Within GGA-PBEsol, LiNbO3 (R3) (R3 order with 43% unlike pairs) is found to have a ρ_calc of 4.322 g cm⁻³, a mean nearest-neighbour distance of 1.862 Å, a unit-cell parameter a of 5.210 Å and a c-axis lattice parameter of 28.99 Å. When LiNbO3 (trigonal 3m, R3c) is measured, the density is 4.64 g/cm³ (single crystal). Within r²SCAN, half-Heusler TiCoSb (F-43m) is found to have an electron band mass of 2.02 m_0. Within LDA (VWN), cinnabar (HgS) (P3221) is found to have an electron band mass of 0.85 m_0. Measurements on HgS (zinc blende, F-43m) find an electron mass of 0.05 m_e. Co2HfPt2 (I4/mmm) was studied in GGA-PBEsol, where its cell volume per atom equals 15.2 A^3/atom. Mg14SnSb (Amm2) (-2.4% biaxial strain in the (001) plane, other dimensions held) was studied in GGA-PBEsol, where its mean nearest-neighbour distance equals 3.057 Å, its shortest Sn nearest-neighbour distance equals 3.066 Å and its distance from Sn to its farthest first-shell neighbor equals 3.318 Å. BaI2 (P-62m) was studied in PBE0@PBE, where its calculated band-gap energy equals 4.59 eV. Within GGA-PBE, Y4MnCuTi2O12 (P-1) (-4.5% biaxial strain in the (001) plane) is found to have a maximum atom-resolved spin moment of 3.533 μB, an elastic strain energy of 40.66 meV/atom and an average in-plane normal stress (+ tensile, − compressive) of -12.41 GPa. Cu2SrO2 (I41/amd) was studied in GGA-PBE, where its ρ_calc equals 5.392 g cm⁻³, its mean nearest-neighbour distance equals 1.985 Å, its unit-cell parameter a equals 5.544 Å, its c-axis lattice parameter equals 9.887 Å and its mean distance between the strontium site and the 4 closest atoms equals 2.615 Å. In the lab, Cu2SrO2 (I41/amd) shows a density of 5.54 g/cm³ (single crystal, X-ray density, X-ray diffraction) and a = 5.469, c = 9.826 Å (powder). SnSiC2 (P-4m2) (+0.5% biaxial strain in the (100) plane) was studied in GGA-PBEsol, where its cell volume per atom equals 13.0 A^3/atom. A two-dimensional (2D) nanosheet of CdMnCl4 (-2% uniaxial strain in its plane, at right angles to a shortest lattice vector) was studied in GGA-PBE, where its magnetic moment per atom equals 0.83 μ_B/atom. Within GGA-PBE, NdNi2GeC (Cmcm) is found to have an enthalpy of formation of -0.35 eV per atom. Within GGA-PBE, TaMoN2 (P-6) (+2% uniaxial strain along [11-20]) is found to have a cell volume per atom of 11.4 A^3/atom. Within GGA-PBEsol, Mg2CdHgTe4 (Cm) (+0.75% biaxial strain in the (001) plane) is found to have a cell volume per atom of 34.1 A^3/atom. rutile GeO2 (P42/mnm) was studied in SevenNet-l3i5+D3(BJ) (machine-learned potential), where its E − E(C2/c) equals -104.1 meV/atom. Within PET-OMat-S (machine-learned potential), InGaNAs (Pmm2) is found to have a minimum optical phonon frequency ω_min at the Γ point (imaginary modes negative) of 84.13 cm-1. Within PET-OMAD-S (machine-learned potential), Ag5CdPb2 (Pmm2) is found to have a minimum optical phonon frequency ω_min at the Γ point (imaginary modes negative) of 36.30 cm-1. Cs2SnI6 double perovskite (+2% uniaxial strain along [111]) was studied in WC (remark: without LO-TO splitting), where its highest optical phonon frequency at Γ equals 163 cm-1. GeSc2Se2Te2 (I-4m2) (+1.5% biaxial strain in the (001) plane, other dimensions held) was studied in GGA-PBEsol, where its mean nearest-neighbour distance equals 2.781 Å, its shortest Sc nearest-neighbour distance equals 2.723 Å and its distance from Sc to its farthest first-shell neighbor equals 2.844 Å. Within GW (G0W0@PBE), LaScTe3 (P3m1) is found to have a calculated band-gap energy of 2.00 eV. Sc3InAlN5 (R3m) (+3.6% biaxial strain in the (0001) plane, other dimensions held) was studied in DFT-LDA, where its elastic strain energy equals 44.89 meV/atom and its average in-plane normal stress (+ tensile, − compressive) equals 17.68 GPa. Within r²SCAN, Ti4PtNi3Si4 (Pm) is found to have a cell volume per atom of 13.4 A^3/atom. In2GaAl2P5 (R3m) (-0.5% biaxial strain in the (10-10) plane) was studied in PET-MAD-S 1.6+D3(BJ) (machine-learned potential), where its cell volume per atom equals 22.0 A^3/atom. Ta2CrN3 (P-62m) was studied in GGA-PBEsol, where its cell volume per atom equals 10.6 A^3/atom. Pb2HfTiO6 (Imm2) was studied in LDA+U, where its cell volume per atom equals 12.8 A^3/atom.